Computed values

SCAN+rVV10 predicts that neutral Mo(Te) (next to 3 Mo) in WMo3S4Te4 in Pmm2 (24-atom cell) has a total spin moment per cell of 2.002 μB and a maximum spin magnetic moment on a single atom of 1.737 μB.

HSE06 predicts that In(Lu) in scheelite-type LuPO4 (1 in 4) has a calculated largest gap near EF of 5.189 eV and a calculated occupied-unoccupied gap of 5.189 eV. Experimentally, undoped LuPO4 (I41/amd) has an optical gap of 8.6 eV (host exciton creation energy).